{"compound": "CsCl-type PdCu", "system": "at 12 GPa", "method": "MS-B86bl", "mean atomic volume [Å^3/atom]": 12, "measured": "PdCu (Pm-3m) at ambient pressure: volume 13.34 Å³/atom (diffraction)"}
{"compound": "TiP", "space_group": "P-6m2", "method": "LAK", "mean atomic volume [Å^3/atom]": 16}
{"compound": "Ag2CuAsS4", "space_group": "I-42m", "method": "PBEsol", "mean atomic volume [Å^3/atom]": 20}
{"compound": "rhombohedral MgSe", "space_group": "R3m, No. 160", "system": "uniaxially strained by +2% along [1-100]", "method": "SCAN+rVV10", "mean atomic volume [Å^3/atom]": 26}
{"compound": "cubic Gd3GaO", "space_group": "Pm-3m, No. 221", "system": "uniaxially strained by -1.2% along [001]", "method": "r2SCAN", "remark": "not the ground state", "mean atomic volume [Å^3/atom]": 21}
{"compound": "monoclinic FeCoSn2Si2", "space_group": "C2, No. 5", "method": "PET-OMat-S (machine-learned potential)", "mean atomic volume [Å^3/atom]": 15}
{"compound": "monoclinic LaY3Rh4", "space_group": "Cm, No. 8", "method": "r2SCAN", "mean atomic volume [Å^3/atom]": 22}
{"compound": "monoclinic MgGeSb2O8", "space_group": "C2/m, No. 12", "method": "r2SCAN", "mean atomic volume [Å^3/atom]": 12}
{"compound": "tetragonal ordered Zn0.5Cd0.5S", "space_group": "I-42d, No. 122", "method": "optPBE-vdW", "mean atomic volume [Å^3/atom]": 23}
{"compound": "ZnIn3AsTe4", "space_group": "P1", "method": "PBEsol", "mean atomic volume [Å^3/atom]": 32}
{"compound": "rhombohedral ordered In0.8Ga0.2As0.6Sb0.4", "space_group": "R3m, No. 160", "system": "(11-20) biaxial strain, ε = +1%", "method": "PBEsol", "mean atomic volume [Å^3/atom]": 30}
{"compound": "orthorhombic ordered Hg0.25Zn0.75Te", "space_group": "Amm2, No. 38", "method": "CHGNet 0.3.0 (machine-learned potential)", "mean atomic volume [Å^3/atom]": 31}
{"compound": "rhombohedral ordered Hg0.2Zn0.8S0.4Se0.6", "space_group": "R3m, No. 160", "method": "r2SCAN", "mean atomic volume [Å^3/atom]": 23}
{"compound": "hexagonal W2N", "space_group": "P63/mmc, No. 194", "system": "(0001) biaxial strain, ε = +1.6%", "method": "PBEsol", "mean atomic volume [Å^3/atom]": 12}
{"compound": "tetragonal TiSiC2", "space_group": "P-4m2, No. 115", "method": "PBEsol", "mean atomic volume [Å^3/atom]": 12}
{"compound": "monoclinic ZnBi2F8", "space_group": "C2/m, No. 12", "method": "PBEsol", "mean atomic volume [Å^3/atom]": 14}